DFT results

Within r²SCAN, the (001) surface plane of Ge (germanium) [#96] (10.5 Å thick hydrogen-passivated film) is found to have an IP of 5.26 eV.
The (11-20) surface of Na3I2Br [P-6m2] (8.6 Å film) was studied in DFT-LDA, where its IP equals 6.38 eV.
Within GGA-PBEsol, the (11-20) surface plane of Ca$_2$ClSb [#156] (film 9.2 angstroms in thickness) is found to have an IP of 4.09 eV.
A 2D slab of BrI$_7$Pb$_2$Sn$_2$ was studied in GGA-PBE (remark: doubtful), where its IP equals 6.16 eV.
Within HSE03, a (11-20)-cut slab of CdS (cadmium monosulfide) (~8 Å thick, outermost S replaced by Te) is found to have an IP of 6.13 eV.
Within GGA-PBE, the (10-10) surface plane of Ga$_2$InO$_6$Sc [#164] (film 8.6 angstroms in thickness) is found to have an IP of 6.26 eV.
The (110) surface plane of zinc-blende cadmium monoxide (film 9.0 angstroms in thickness) was studied in PBE+SOC, where its IP equals 5.38 eV.
The (110) surface plane of zinc-blende hafnium(IV) carbide [#216] (film 14.1 angstroms in thickness) was studied in GGA-PBEsol, where its IP equals 3.17 eV.
Within PBE0@PBE, the (0001) surface of β-Si3N4 [P63/m] (4.4 Å film) is found to have an IP of 7.13 eV.
Within PBE+D3, the (110) surface of orthorhombic tridymite (SiO2) [C2221] (13.2 Å film) is found to have an IP of 6.48 eV. Experiment gives SiO2 (amorphous) an ionisation energy of 9.4 eV.
A sheet of As2Te3 [C2/m] (2 layers) was studied in PBE+D3(BJ), where its IP equals 4.73 eV.
The (110) surface plane of zinc-blende indium monophosphide (film 16.6 angstroms in thickness) was studied in r²SCAN+rVV10, where its IP equals 5.43 eV. In the lab, the (110) surface of InP (F-43m) shows an ionisation energy of 5.85 eV ((110) face, photoemission).